DFT results

DFT (LDA) gives the lead cadmium sulfide PbCd3S4 (space group I-42m, no. 121) a cell volume per atom of 26 Å^3/atom.

MACE-MPA-0 (machine-learned potential) predicts that NaSr2SbO (space group P4/mmm, no. 123) (remark: without LO-TO splitting) has a highest-frequency Γ mode without LO–TO splitting of 274 cm⁻¹.

r²SCAN-L predicts that the Ti-Ru-Rh-Mg compound TiRuRhMg (space group F-43m, no. 216) has a cell volume per atom of 15 Å^3/atom.

PBEsol+D3(BJ) predicts that the strontium iridium hydride Sr2IrH5 (space group I4mm, no. 107) has a formation energy of -0.7 eV per atom.

DFT (r2SCAN) gives the lanthanum nickel silicide LaNi3Si (space group P4mm, no. 99) a formation energy of -0.5 eV per atom.

DFT (r2SCAN) gives BaSiF6 (space group Fm-3m) (+4.5% biaxial strain in the (001) plane) a theoretical band gap of 7.3 eV.

r²SCAN+D4 gives ordered Rb2Te0.5Se0.5 (space group P4/mmm, no. 123) a low-frequency dielectric constant of 6.

N12 gives InTe (space group Fm-3m) (-1% uniaxial strain along [111]) a cell volume per atom of 30 Å^3/atom. Experimentally, unstrained InTe (Fm-3m) has a volume of 29.22 Å³/atom (diffraction).

hybrid DFT (HSE06) gives the magnesium selenide MgSe (space group P4_2/mnm, no. 136) a length of lattice vector a of 7.172 Å, a cell parameter along the c axis of 4.260 Å, a theoretical density of 3.130 g/cm³, an average nearest-neighbor distance of 2.555 Å, a minimum distance from Mg to its nearest neighbors of 2.555 Å and a longest center-to-vertex distance in the Mg coordination polyhedron of 2.592 Å. When MgSe (phase not stated) is measured, the density is 4.21 g/cm³.

DSH predicts that the indium gallium aluminum phosphide InGaAlP3 (space group Cm, no. 8) has a theoretical band gap of 2.4 eV.

DFT (PBEsol) predicts that ilmenite-type MnGeO3 has a maximum atom-resolved spin moment of 4.137 μ_B. In the lab, MnGeO3 (R-3) shows an ordered moment of 4.6 μB (for Mn, at 4.2 K, by neutron diffraction, on a powder).

DFT (r2SCAN) predicts that Cu2HgSnSe2STe (space group Cm, no. 8) has an avg. distance from Se to its 4 NNs of 2.546 Å and an avg. distance from S to its 4 NNs of 2.409 Å.

hybrid DFT (HSE06) predicts that KCuH2 (space group C2/m) has a formation energy of -0.2 eV per atom.

MACE-MPA-0 (machine-learned potential) predicts that TaRu2Pt (space group I-4m2) has a G_VRH of 134.6 GPa, an E_VRH of 348.0 GPa, an elastic tensor component C11 of 397.3 GPa, an elastic tensor component C12 of 232.8 GPa, an elastic tensor component C13 of 209.8 GPa and an elastic tensor component C33 of 417.6 GPa.

DFT (r2SCAN) gives Ga6AlAsSb6 (space group Imm2, no. 44) (uniaxial [100] strain of +0.5%) (remark: without LO-TO splitting) a highest-frequency Γ mode without LO–TO splitting of 325 cm⁻¹.

DFT (r2SCAN) gives InAl4P3Bi2 (space group R3m, no. 160) a formation energy of -0.3 eV per atom.

r²SCAN50 gives alpha-ZrNCl (space group Pmmn) a theoretical band gap of 5.8 eV. When ZrNCl (R-3m) is measured, the band gap is 2.5 eV.

GFN1-xTB (tight binding) predicts that the niobium sulfide Nb2S (space group P4/nmm, no. 129) (ε = +3% along [110], all other strain components zero) (remark: doubtful: it relaxed to a cell whose proportions differ from the given one's by over 8%) has an electronic DOS in a window of about ±0.2 eV centered on the Fermi energy of 1.475 states/eV per atom, a strain-induced change in total energy of 8.234 meV atom⁻¹ and a uniaxial tensile stress (negative in compression) of 4.268 GPa.

GW (G0W0 from HSE06) gives Cu2Ga2Se3S (space group C2, no. 5) a theoretical direct gap E_g,dir of 1.525 eV. Measurements on CuGaS0.5Se1.5 (alloy, I-42d) find a band gap of 1.87 eV (experimental value quoted from Samanta).

MS0 gives the cesium indium bromide CsInBr3 (space group Imm2, no. 44) a formation energy of -1.4 eV per atom.

SCAN+rVV10 predicts that the platinum gallium silicide Pt2GaSi (space group P4/mmm, no. 123) has an electronic DOS in a window of about ±0.2 eV centered on the Fermi energy of 0.303 states/eV per atom and a mean magnitude of the group velocity on the Fermi surface of 8.577 10⁵ m/s.

DFT (PBEsol) gives Ga4BP4Sb (space group R3m, no. 160) (under an applied pressure of 3 GPa) a cell volume per atom of 19 Å^3/atom.

hybrid DFT (HSE06) predicts that ordered GaTe0.5Se0.5 (space group R-3m, no. 166) (remark: without LO-TO splitting) has a highest-frequency Γ mode without LO–TO splitting of 166 cm⁻¹.

PET-MAD-S 1.6+D3(BJ) (machine-learned potential) predicts that Ga3Al4P7 (space group I-4m2) has a formation energy of -0.6 eV per atom.

DFT (r2SCAN) gives the samarium iridium oxide Sm6IrO12 (space group R-3, no. 148) (same cell size and shape as La6IrO12) (remark: doubtful) a theoretical band gap of 0.9 eV.

LAK gives the radium gallium bromide RaGa2Br6 (space group R3, no. 146) a theoretical band gap of 3.8 eV.

r²SCAN+D3(BJ)-ATM gives orthorhombic perovskite KNbO3 (remark: without LO-TO splitting) a highest-frequency Γ mode without LO–TO splitting of 598 cm⁻¹. Measurements on it find a highest zone-centre phonon of 600 cm⁻¹ (orthorhombic perovskite, ceramic, 300 K, Raman).

hybrid DFT (HSE06) gives the strontium yttrium scandium telluride SrYScTe4 (space group P2/m, no. 10) an energy relative to the composition-weighted average of SrY2Te4 and SrSc2Te4 in their P2/m forms of 1.888 meV atom⁻¹ and a hole eff. mass (directional harmonic avg.) of 0.333 m₀.

hybrid DFT (HSE06) gives SnGe4Se6 (space group C2/m, no. 12) an energy relative to the composition-weighted average of Sn5Se6 and Ge5Se6 in their C2/m forms of -26.98 meV atom⁻¹.

r²SCAN+D3(BJ) gives TaSe2H (space group R3m, no. 160) (same cell size and shape as TaS2H) an average nearest-neighbor distance of 2.257 Å and a mean bond length between the Se site and its 6 nearest neighbours of 2.600 Å.

SevenNet-0 (machine-learned potential) predicts that the barium aluminum tantalum oxide Ba2AlTaO6 (space group Fm-3m, no. 225) has a G_VRH of 80.94 GPa, an E_VRH of 206.9 GPa, an elastic tensor component C11 of 217.4 GPa, an elastic tensor component C12 of 124.3 GPa, an elastic tensor component C44 of 117.2 GPa and a Poisson's ratio (Voigt–Reuss–Hill average) of 0.278.

DFT (r2SCAN) gives the barium strontium zinc arsenide BaSrZnAs2 (space group Cmc2_1, no. 36) a hole eff. mass (directional harmonic avg.) of 0.295 m₀.